At the GGA-PBEsol level, the neutral point defect V_Co (site 1 of 2) in Co3NiSi8 [Pmmm] (24-atom simulation cell) shows an electronic DOS in a window of about ±0.4 eV centered on the Fermi energy of 0.252 states/eV per atom.
At the GGA-PBEsol level, the (111) LuIn3 surface [Pm-3m] (slab thickness = 10.4 Å) shows a specific surface energy of 0.8 J m-2.
At the WC level, the (111) L12 AuAg3 surface (slab thickness = 7.2 Å) (remark: doubtful: it includes the strain energy of another functional's geometry) shows a specific surface energy of 1.1 J m-2.
According to GGA-PBEsol, the point defect Mo_Ta in VTaC2 [I4_1/amd] (1 of 8 replaced) has an electronic DOS in a window of about ±0.4 eV centered on the Fermi energy of 0.504 states/eV per atom.
According to PET-OMAD-S (machine-learned potential), the point defect As_Se (site 2 of 2) in selenium [C2] ((11-20)-oriented, in-plane biaxial strain of +2%, 1 of 24 sites doped) has an energy of substitution of 0.1 eV.
At the GGA-PBE level, the (0001) WCoAl surface [P3_112] (slab thickness = 10.7 Å) shows an electronic DOS in a window of about ±0.2 eV centered on the Fermi energy of 0.633 states/eV per atom.
According to GGA-PBE, the point defect As_Te (next to 3 In and 3 Sb) in a sheet of InSbTe3 (1 of 12 replaced) has a unit-cell parameter a of 4.261 angstrom, a b of 7.366 angstrom, a thickness t measured between outermost atomic centres of 7.260 angstrom, an average distance from the dopant site to its 6 nearest neighbors of 3.019 angstrom and a relative variation of the area per atom of -1.639 %.
According to PBE+SOC, the (110) zinc-blende cadmium oxide surface (slab thickness = 5.4 Å) has an electron affinity (EA) of 4.4 eV.
At the rev-vdW-DF2 level, a nanosheet of FeGaCl6 [R3] (2 layers thick) (remark: doubtful: the run may have ended in a false, metastable or unconverged electronic or spin state) shows a largest single-site spin moment (m_max) of 0.941 μB.
According to PET-OMat-S (machine-learned potential), the (110) surface of TiNbRu2 [P4/mmm] (6.5 Å film) has a specific surface energy of 2.3 J m-2.
At the SevenNet-0 (machine-learned potential) level, NaCl-type rubidium hydride shows a cell volume per atom of 28 Å³ per atom. Experiment gives it a volume of 27.35 Å³/atom (298 K, diffraction).
According to GGA-PBEsol, ordered Ge0.25Si0.75 [Pmm2] (biaxial ε_∥ = +1% in (100) ∥ {110}_cubic) has a unit-cell parameter a of 3.873 angstrom, a b of 3.917 angstrom and a lattice constant c of 5.534 angstrom.